LaSbS [I4/mmm] by DFT-PBEsol => calculated band gap 0.0 eV
Ca3PN [Pnma] by DFT-HSE06 => calculated band gap 2.1 eV
SnP2S6 [R3] by DFT-HSE06 => calculated band gap 2.3 eV [experiment: band gap 2.3 eV (layered rhombohedral R3, single crystal, UV-Vis-NIR transmission)]
K2SnF6 [P4_2/mnm] by DFT-r2SCAN => calculated band gap 6.4 eV
P-AuBr by HSE06 with spin-orbit coupling => calculated band gap 2.3 eV
Rb2SnO3 [Cmcm] by DFT-HSE06 => calculated band gap 3.9 eV
Sr3CaNb2O9 [P-3c1] by an optimally tuned hybrid with spin-orbit coupling => calculated band gap 5.3 eV
V2IrB2 [P4/mbm] by DFT-r2SCAN => calculated band gap 0.0 eV
BaPbTi2O6 [Amm2] by DD-r2SCANH with spin-orbit coupling => calculated band gap 4.0 eV
antiperovskite Mn3InN [Pm-3m] by DFT-r2SCAN => calculated band gap 0.0 eV
fresnoite-type Sr2TiGe2O8 by DFT-r2SCAN => calculated band gap 4.1 eV
NaSnBr3 [R3c] by DFT-HSE06 => calculated band gap 3.1 eV
Mg3Sb [I4/mmm] by DFT-r2SCAN => calculated band gap 0.0 eV
InGaS3 [Cmc2_1] by DFT-HSE06 => calculated band gap 2.8 eV [experiment: InGaS3 (P61): band gap 2.73 eV (imaging spectroscopic ellipsometry)]
CdZn4Se5 [I-4m2] by DFT-HSE06 => calculated band gap 2.1 eV [experiment: Cd0.2Zn0.8Se (alloy, zincblende, F-43m): band gap 2.37 eV (film, 300 K, spectroscopic ellipsometry)]
PbFCl-type BaHCl by DFT-HSE06 => calculated band gap 4.4 eV
BaRh2P2 [I4/mmm] by DFT-r2SCAN => calculated band gap 0.0 eV [experiment: band gap 0 eV (a metal, no gap)]
LuOCl [R-3m] by DFT-HSE06 => calculated band gap 6.1 eV
AgHCO3 [P-1] by DFT-HSE06 => calculated band gap 3.3 eV
PbSbTe [P-3m1] by DFT-r2SCAN => calculated band gap 0.0 eV
KInO2 [R-3m] by DFT-HSE06 => calculated band gap 3.8 eV
Cs2PtP2 [Pmma] by DFT-HSE06 => calculated band gap 1.6 eV
VOBr [Pmmn] by DFT-HSE06 => calculated band gap 2.8 eV
Zn2SbBF4 [P212121] by DFT-HSE06 => calculated band gap 3.4 eV
RbNaO [P4/nmm] by G0W0 with spin-orbit coupling => calculated band gap 4.7 eV
BeTe [P6_3mc] by DD-RSH-CAM with spin-orbit coupling => calculated band gap 2.8 eV [experiment: BeTe (F-43m): band gap 2.8 eV (indirect)]
La4Ge3S12 [R3c] by DFT-HSE06 => calculated band gap 3.0 eV
SiAsH [P3m1] by DFT-HSE06 => calculated band gap 2.7 eV
Cs3AuSn4 [Pmmn] by DFT-HSE06 => calculated band gap 1.1 eV
NdZnPO [R-3m] by DFT-HSE06 (remark: 4f levels left out) => calculated band gap 1.9 eV
CsCuCdS2 [I-4m2] by DFT-HSE06 => calculated band gap 2.4 eV
BaCu2Sn2 [C2/m] by DFT-r2SCAN => calculated band gap 0.0 eV